PET-MAD-S 1.6+D3(BJ) (machine-learned potential) run on Al1 Ga1 In2 P4 [Cm, no. 8] finished: average volume per atom = 22.5 Å³ per atom
PET-MAD-S 1.6 (machine-learned potential) run on CoRuSi2 [P4mm], at 3 GPa finished: average volume per atom = 11.8 Å³ per atom
rev-vdW-DF2 run on P4 S5 [P2₁/m, no. 11], -0.75% uniaxial strain along [001] finished: average volume per atom = 22.4 Å³ per atom; vs experiment: unstrained P4 S5 (P21/m): volume = 23.20 Å³/atom (diffraction)
DFT (PBEsol) run on Cu1 Pd1 Sn8 [C222, no. 21] finished: average volume per atom = 23.9 Å³ per atom
PBE+U run on β-Mn2V2O7 [C2/m], +3% biaxial strain in the (100) plane finished: average volume per atom = 13.6 Å³ per atom; vs experiment: unstrained Mn2V2O7 (C2/m): volume = 12.85 Å³/atom (diffraction)
PET-OMAD-S (machine-learned potential) run on As1 Pd1 Pt1 Sb1 [P3m1, no. 156] finished: average volume per atom = 19.0 Å³ per atom
DFT (PBEsol) run on ordered In₀.₅Ga₀.₅N [P3m1, no. 156] finished: average volume per atom = 13.4 Å³ per atom
DFT (PBE) run on Pb6 S5 Se1 [P-3m1, no. 164] finished: average volume per atom = 27.6 Å³ per atom
r2SCAN meta-GGA run on Ni3 Pd2 Ru1 Si3 [Amm2, no. 38] finished: average volume per atom = 12.3 Å³ per atom
DFT (PBE) run on CaCdF4 [R-3m] finished: average volume per atom = 13.9 Å³ per atom
DFT (PBE) run on LiZnP [F-43m], +1.5% uniaxial strain along [110] finished: average volume per atom = 16.0 Å³ per atom; vs experiment: unstrained LiZnP (F-43m): volume = 16.08 Å³/atom (diffraction)
SevenNet-0 (machine-learned potential) run on Ge1 O8 Si2 Sn1 [Imm2, no. 44], +1% biaxial strain in the (010) plane finished: average volume per atom = 9.7 Å³ per atom
DFT (PBEsol) run on Ba3 O9 Sn1 Ti2 [Pmm2, no. 25], +4.5% uniaxial strain along [010] finished: average volume per atom = 13.4 Å³ per atom
AM05 run on C1 K6 Se1 [P-6m2, no. 187] finished: average volume per atom = 34.8 Å³ per atom
DFT (PBE) run on As1 O6 Pb1 Ta1 [P312, no. 149] finished: average volume per atom = 14.2 Å³ per atom
PBE+U run on Co1 Cr1 O4 V1 [Imma, no. 74] finished: average volume per atom = 11.0 Å³ per atom